r2SCAN predicts that ZrMn5Ga7 [Imm2] has a volume of 15 Å³ per atom.
r2SCAN+rVV10 gives C₁₃H₇F₄N [Pc, #7] a volume of 10 Å³ per atom.
r2SCAN+rVV10 gives CaAgPaS₄ [Imma, #74] a volume of 25 Å³ per atom.
r2SCAN gives Ti₂Rh₃Zn [P3̄m1, #164] a volume of 14 Å³ per atom.
r2SCAN predicts that Rb₂MgPd₂O₆ [C2/m, #12] has a volume of 14 Å³ per atom.
r2SCAN predicts that Fe₂NiPt₉ [P4/mmm, #123] has a volume of 15 Å³ per atom.
r2SCAN gives Zr3Ru4Al [Pmmm] a volume of 16 Å³ per atom.
r2SCAN gives FeNi2Pt [P4/mmm] a volume of 12 Å³ per atom.
r2SCAN predicts that Na2HoMoO4(PO4) [Ibca] has a volume of 14 Å³ per atom.
r2SCAN gives Mn₂IrGa [P4/mmm, #123] a volume of 14 Å³ per atom.
r2SCAN predicts that Ba₃Ga₂Al₄ [C2/m, #12] has a volume of 29 Å³ per atom.
r2SCAN predicts that Ga5Sn4 [I4/mmm] has a volume of 22 Å³ per atom.
r2SCAN predicts that double perovskite La₂MgTiO₆ has a volume of 12 Å³ per atom. Experiment gives La2MgTiO6 (P21/c) a volume of 12.10 Å³/atom (diffraction).
r2SCAN+rVV10 gives Y₈C₃S [R3̄m, #166] a volume of 24 Å³ per atom.
r2SCAN+U+rVV10 predicts that FeZrBr₆ [C2/c, #15] has a volume of 29 Å³ per atom.
r2SCAN gives Ti₂Ni₂SnSb [I4̄2d, #122] a volume of 17 Å³ per atom.
r2SCAN+rVV10 predicts that Ca₈Sb₅Br [I4̄, #82] has a volume of 30 Å³ per atom.
r2SCAN predicts that Pt₈AuB₅ [C2/m, #12] has a volume of 13 Å³ per atom.
r2SCAN+rVV10 gives Sc₃SeI₄Cl₃ [P3m1, #156] a volume of 32 Å³ per atom.
r2SCAN gives W₃B [Cmcm, #63] a volume of 13 Å³ per atom.
r2SCAN predicts that CaSn₅ [P6/mmm, #191] has a volume of 27 Å³ per atom.
r2SCAN gives Fe₄Ni₁₅Rh [P4/mmm, #123] a volume of 11 Å³ per atom.
r2SCAN predicts that ordered ScPtGe₀.₅Si₁.₅ [Cm, #8] has a volume of 16 Å³ per atom.
r2SCAN+rVV10 gives Sr₂BiTe [Cmcm, #63] a volume of 37 Å³ per atom.